Computed values

When unstrained SrTiO3 (cubic perovskite, Pm-3m) is measured, the smallest direct gap is 3.75 eV. According to GW (G0W0 from PBE), cubic perovskite strontium titanium trioxide ((001) plane strained biaxially by +1%) has a computed lowest direct bandgap of 3.506 eV. As measured, ZrO2 (monoclinic, P21/c) has a smallest direct gap of 5.3 eV (electron energy loss spectroscopy). According to PBEsol, zirconium(IV) oxide (space group Pbca, no. 61) has a computed lowest direct bandgap of 3.804 eV.